DFT results

tetragonal ScW (space group P4/nmm), on the lattice of TiW
functional: PBEsol
remark: without LO-TO splitting
top zone-centre optical mode: 308 cm-1

orthorhombic ordered In0.2Al0.8P (space group Imm2)
functional: PBEsol
remark: without LO-TO splitting
top zone-centre optical mode: 446 cm-1

monoclinic Rb4HCl2Br (space group P2/m), +1% uniaxial strain along [100]
functional: rev-vdW-DF2
remark: without LO-TO splitting
top zone-centre optical mode: 458 cm-1

InGaSeTe (space group P3m1), -1.5% biaxial strain in the (0001) plane
functional: r²SCAN+D3(BJ)
remark: without LO-TO splitting
top zone-centre optical mode: 262 cm-1

tetragonal V3Cu2 (space group I4/mmm)
functional: PBEsol
remark: without LO-TO splitting
top zone-centre optical mode: 319 cm-1

HfPbGe2O8 (space group P2/m)
functional: r2SCAN
remark: without LO-TO splitting
top zone-centre optical mode: 808 cm-1

orthorhombic Sb2Te5 (space group Fdd2), on the lattice of As2Te5
functional: PBEsol
remark: without LO-TO splitting
top zone-centre optical mode: 183 cm-1

triclinic SbP3O4F4 (space group P1)
functional: r²SCAN+D3(BJ)
remark: without LO-TO splitting
top zone-centre optical mode: 1003 cm-1

tetragonal ordered Cd0.75Zn0.25Te (space group P-4m2)
functional: PBEsol
remark: without LO-TO splitting
top zone-centre optical mode: 178 cm-1

trigonal Hf2TiS6 (space group P-3m1)
functional: HSE06+D3(BJ)
remark: without LO-TO splitting
top zone-centre optical mode: 384 cm-1

monoclinic Li2MgThTe4 (space group P2/m)
functional: CAM-B3LYP
remark: without LO-TO splitting
top zone-centre optical mode: 242 cm-1

Li5TaO5 (space group C2/m)
functional: r2SCAN
remark: without LO-TO splitting
top zone-centre optical mode: 755 cm-1

orthorhombic InB3P2Sb2 (space group Cmm2)
functional: PET-OMAD-S (machine-learned potential)
remark: without LO-TO splitting
top zone-centre optical mode: 814 cm-1

rhombohedral ordered ZnS0.5Te0.5 (space group R3m)
functional: MACE-MPA-0 (machine-learned potential)
remark: without LO-TO splitting
top zone-centre optical mode: 289 cm-1

cubic Al4N3P (space group P-43m), at 12 GPa
functional: r2SCAN
remark: without LO-TO splitting
top zone-centre optical mode: 639 cm-1

hexagonal Xe (space group P63/mmc), at 4.5 GPa
functional: SevenNet-l3i5+D3(BJ) (machine-learned potential)
remark: without LO-TO splitting
top zone-centre optical mode: 83 cm-1

tetradymite-type Sb2SeTe2, at 2 GPa
functional: PBEsol+D3(BJ)-ATM
remark: without LO-TO splitting
top zone-centre optical mode: 186 cm-1
experiment: Sb2SeTe2 (rhombohedral tetradymite-type, R-3m) at ambient pressure: highest zone-centre phonon 168 cm⁻¹ (300 K, polarised micro-Raman)

Tl2LiAgThO4 (space group Cm)
functional: PBEsol0+SOC
remark: without LO-TO splitting
top zone-centre optical mode: 669 cm-1

trigonal Ag2AsGaO4 (space group P-3m1)
functional: MACE-MPA-0 (machine-learned potential)
remark: without LO-TO splitting
top zone-centre optical mode: 592 cm-1

trigonal Be2Zn4S5Se (space group P3m1)
functional: PBEsol
remark: without LO-TO splitting
top zone-centre optical mode: 614 cm-1

tetragonal NbW3 (space group P4/mmm)
functional: HSE06
remark: without LO-TO splitting
top zone-centre optical mode: 268 cm-1

tetragonal CdIr2Ge2 (space group I4/mmm)
functional: HSE06
remark: without LO-TO splitting
top zone-centre optical mode: 332 cm-1

Li2TlCl3 (space group Immm)
functional: r2SCAN
remark: without LO-TO splitting
top zone-centre optical mode: 350 cm-1

MnIn2S2Se2 (space group P1)
functional: HSE06
remark: without LO-TO splitting
top zone-centre optical mode: 315 cm-1